Computed values

Crystal  Symmetry  Case  experiment  Method  Remark  Result
As$_2$S$_3$  P2$_1$/c  start: r²SCAN, carriers: holes  -  G0W0 from r2SCAN  -  hole mass by G0W0, in the lightest direction 0.39 mₑ; hole mass by G0W0, in the heaviest direction 6.23 mₑ; assured density-of-states mass of the holes by G0W0 1.77 mₑ; complexity factor of the holes by G0W0 3.0; assured complexity factor of the holes by G0W0 3.0
Sm$_{10}$Sb$_3$Te$_3$  P$\bar{6}$2m  -  -  r2SCAN+rVV10  4f levels left out  theoretical band gap 0.00 eV
Fe$_5$B$_6$  Cmmm  -  -  r2SCAN  -  magnetic moment 0.83 μB/atom
Mg4CdS5  I-4m2  -  -  HSE06  -  theoretical least direct gap 3.74 eV; theoretical band gap with spin-orbit coupling 3.71 eV
In$_{17}$Mo$_3$AsO$_{36}$  P1  -  -  HSE06  -  theoretical band gap with spin-orbit coupling 2.40 eV; density 6.84 g/cm³; energy above competing phases 46 meV/atom
Fe$_3$AlSi$_2$  P4/mmm  O$_{\mathrm{i}}$  -  r2SCAN  -  binding energy of one added O atom 0.78 eV; volume that one added O atom takes up 7.7 Å³; change of the cell's net moment with one O atom added 0.00 μB
AgZn3InS5  P1  -  -  r2SCAN+U, scaled to measurement  -  energy of Mn²⁺'s emission from r2SCAN+U 2.10 eV
Mg$_3$Ag$_4$  R$\bar{3}$  -  -  r2SCAN  -  theoretical band gap 0.00 eV
TlGaTe$_2$  I4/mcm  -  band gap 0.84 eV (thermal gap from electrical transport)  r2SCANh  -  theoretical least direct gap 1.27 eV; theoretical band gap with spin-orbit coupling 1.05 eV; density 6.93 g/cm³; energy above competing phases -76 meV/atom
Y$_3$GaO$_6$  Ia$\bar{3}$  -  Y3GaO6 (Cmc21): band gap 5.49 eV (powder, UV-visible absorption)  HSE06  -  theoretical least direct gap 3.51 eV
RuIr$_8$(301) slab  I4/mmm  -  -  r2SCAN  -  adsorption energy of H2O by r2SCAN -0.67 eV; adsorption energy of NH3 by r2SCAN -1.23 eV; adsorption energy of H2O less that of NH3 by r2SCAN 0.563 eV
SnV$_4$O$_{12}$  C2  -  -  r2SCAN+U  -  formation energy -2.20 eV/atom
rhombohedral In$_2$O$_3$(01$\bar{1}$2) slab  -  -  -  r2SCAN  on (01−12), next to In and O  energy of H2's fragments side by side in r2SCAN -0.76 eV
CaIr$_2$B$_2$(111) slab  Fddd  -  -  the study of adsorption in HSE06+D4 (starting from r2SCAN's structures)  -  adsorption energy of H by HSE06+D4 -1.29 eV; adsorption energy of S by HSE06+D4 -2.52 eV; adsorption energy of H less that of S by HSE06+D4 1.23 eV
YAu(110) slab  Cmcm  -  -  r2SCAN+rVV10  -  surface energy 1.39 J/m2
Nb3Mo5  Im-3m  -  -  r2SCAN  -  density 9.61 g/cm³; energy above competing phases 10 meV/atom; cohesive energy 6.04 eV/atom; states at Fermi level 0.48 per eV per atom
CaNi$_4$Sn$_2$(110) slab  I4/mcm  no spin  -  r2SCAN  -  work function 2.85 eV
InAlN$_2$(01$\bar{1}$3) slab  P3m1  -  -  r2SCAN  may be polar  surface energy 1.93 J/m2
Bi$_2$Se$_3$  C2/m  -  Bi2Se3 (R-3m): band gap 0.3 eV (298 K); Bi2Se3 (tetradymite, R-3m): band gap 0.27 eV (298 K)  HSE06  -  theoretical least direct gap 0.88 eV; theoretical band gap with spin-orbit coupling 0.57 eV
Ga$_2$Ge$_2$O$_7$  P2$_1$/c  -  -  r2SCAN  no self-trapped carrier was found  electron self-trapping energy 0.00 eV
Ta$_2$OsAl$_3$  P6$_3$/mmc  -  -  r2SCAN  -  density 11.44 g/cm³; energy above competing phases -3 meV/atom; cohesive energy 6.27 eV/atom; states at Fermi level 0.55 per eV per atom
Hf$_5$Si$_3$(0001) slab  P6$_3$/mcm  -  -  r2SCAN  -  surface energy 2.05 J/m2
AlPO4  I-4  -  AlPO4 (phase not stated): optical gap 8.1 eV  HSE06  -  theoretical band gap 7.64 eV
TaSb$_3$O$_7$  C222$_1$  -  -  HSE06  -  formation energy -1.66 eV/atom
1T-Ta$_2$CS$_2$  P$\bar{3}$m1  -  -  r2SCAN  -  density 8.75 g/cm³; cohesive energy 6.95 eV/atom; states at Fermi level 0.268 per eV per atom
BiCu$_2$O$_4$(110) slab  I4$_1$/a  -  -  r2SCAN  -  adsorption energy of whole H2 in r2SCAN -0.06 eV
La$_2$FeC  Immm  -  -  r2SCAN+rVV10  -  largest atomic moment 2.11 μB; magnetisation 0.00 T; size of the spin polarisation at Fermi level 0.00 %; lead of parallel spins over the best other order -218 meV per magnetic atom
BiCu$_{16}$B$_{15}$Se$_{32}$  I$\bar{4}$  -  -  r2SCAN, harmonic  -  lowest optical phonon at Γ (negative if imaginary) by r2SCAN 26 cm⁻¹; highest phonon at Γ without the LO shift by r2SCAN 616 cm⁻¹; lowest phonon among the waves that double the cell (negative if imaginary) by r2SCAN 15 cm⁻¹; most imaginary phonon (negative, or 0 if there is none) by r2SCAN 0 cm⁻¹; top of the phonon spectrum by r2SCAN 618 cm⁻¹; mean phonon frequency by r2SCAN 244 cm⁻¹
Cu$_4$CdZnSn$_2$S$_8$  P$\bar{4}$2m  -  -  r2SCAN+rVV10  -  density 4.75 g/cm³; energy above competing phases 11 meV/atom; cohesive energy 3.74 eV/atom
Sb2F7  P21/m  -  -  r2SCAN  -  bulk modulus 19 GPa
Fe$_5$Si  P$\bar{3}$m1  -  -  r2SCAN+rVV10  -  elongation of the equilibrium shape 1.01; flatness of the equilibrium shape 1; mean surface energy of the equilibrium shape 2.69 J/m²; formation energy of a 5 nm particle 0.070 eV per atom; sphericity of the equilibrium shape 0.97
Fe5Ga3  Cmmm  (010) surface  -  r2SCAN  -  surface energy 1.71 J/m2